DFT results

1. CdTe [P6_3/mmc]: SevenNet-0 (machine-learned potential) average volume per atom 29.4 Å³/atom [measured: CdTe (F-43m): volume 34.01 Å³/atom (diffraction)]